Computed values

With r²SCAN, we obtain for Ir on the Pt site (Ir_Pt) in L12 AgPt3 (1 in 24) a unit cell dimension a of 3.965 Å, an average bond length at the dopant site (12 nearest neighbors) of 2.785 Å and a volume change per atom of -0.189 %.
Calculations on Ni2Se3 [No. 167] with r²SCAN yield a unit cell dimension a of 6.115 Å, a cell parameter along the c axis of 16.02 Å, a crystallographic density Dx of 6.802 g/cm3, a nearest-neighbor distance averaged over all atoms of 2.401 Å and a closest atom–atom distance of 2.401 Å.
With PBEsol, we obtain for K substituting for Ba (site 1 of 2) in Ba3ScRu2O9 [P-3m1] (1 in 6) a unit cell dimension a of 5.656 Å, a cell parameter along the c axis of 6.913 Å, an average bond length at the dopant site (12 nearest neighbors) of 2.831 Å and a volume change per atom of -1.040 %.
Calculations on Cu substituting for Fe (site 1 of 3) in FeGa [R-3m] (1 in 13) with r²SCAN yield a unit cell dimension a of 12.45 Å, a cell parameter along the c axis of 7.741 Å, an average bond length at the dopant site (12 nearest neighbors) of 2.542 Å and a volume change per atom of 0.326 %.
With r²SCAN, we obtain for ZnPt9La3B2 [No. 164] a unit cell dimension a of 5.795 Å and a cell parameter along the c axis of 9.354 Å.
Calculations on Br on the S site (Br_S) in Bi2Rh3S2 [No. 199] (1 in 8) with r²SCAN yield a unit cell dimension a of 8.310 Å, an average bond length at the dopant site (3 nearest neighbors) of 2.565 Å and a volume change per atom of 1.746 %.
With r²SCAN, we obtain for P on the O site (P_O) in MoLuRa2O6 [No. 139] (1 in 18) a unit cell dimension a of 5.962 Å, a cell parameter along the c axis of 8.712 Å, an average bond length at the dopant site (2 nearest neighbors) of 2.393 Å and a volume change per atom of 4.280 %.
Calculations on Zn on the Co site (Zn_Co) in CoZr6Si2 [No. 157] (1 in 6) with r²SCAN yield a unit cell dimension a of 7.498 Å, a cell parameter along the c axis of 3.571 Å, an average bond length at the dopant site (6 nearest neighbors) of 2.720 Å and a volume change per atom of 0.649 %.
With r²SCAN, we obtain for Pd on the Co site (Pd_Co) in AlCoSi [No. 11] (1 in 12) a unit cell dimension a of 4.584 Å, a b-axis length of 3.861 Å, a cell parameter along the c axis of 4.864 Å, an average bond length at the dopant site (10 nearest neighbors) of 2.529 Å and a volume change per atom of 1.501 %.
With HSE06, we obtain for V substituting for Cr in SrCrO4 [I41/a] (12.5% V) a unit cell dimension a of 5.210 Å, a cell parameter along the c axis of 12.38 Å, an average bond length at the dopant site (4 nearest neighbors) of 1.697 Å and a volume change per atom of 0.449 %.
Measurements on PtSiSb (Pbca) find a = 6.313, b = 6.335, c = 11.395 Å (diffraction, on the paper's own axes). Calculations on PtSiSb [Pbca] with r²SCAN yield a unit cell dimension a of 6.357 Å, a b-axis length of 6.375 Å and a cell parameter along the c axis of 11.55 Å.
With r²SCAN, we obtain for CoNb4As [No. 124] a unit cell dimension a of 6.207 Å and a cell parameter along the c axis of 5.081 Å.
With r²SCAN, we obtain for As on the P site (As_P) in a sheet of germanium phosphide (GeP) (1 in 18) a unit cell dimension a of 3.640 Å, a geometric thickness (center to center of the outermost atoms) of 4.674 Å, an average bond length at the dopant site (3 nearest neighbors) of 2.435 Å and a relative variation of the area per atom of 0.448 %.
With r²SCAN, we obtain for Hf on the W site (Hf_W) (site 2 of 3) in MoW6Nb [No. 65] (1 in 24) a unit cell dimension a of 6.371 Å, a b-axis length of 9.036 Å, a cell parameter along the c axis of 4.503 Å, an average bond length at the dopant site (8 nearest neighbors) of 2.802 Å and a volume change per atom of 0.737 %.
Calculations on ZnCd2S3 [No. 31] with HSE06 yield a unit cell dimension a of 4.037 Å, a b-axis length of 12.24 Å, a cell parameter along the c axis of 5.708 Å, a crystallographic density Dx of 4.549 g/cm3, a nearest-neighbor distance averaged over all atoms of 2.442 Å and a closest atom–atom distance of 2.351 Å.
With PBEsol, we obtain for a (110) film of Sc2RuIr (about 9 Å thick) a unit cell dimension a of 4.489 Å, a b-axis length of 6.348 Å, a nearest-neighbor distance averaged over all atoms of 2.691 Å and a geometric thickness (center to center of the outermost atoms) of 6.750 Å.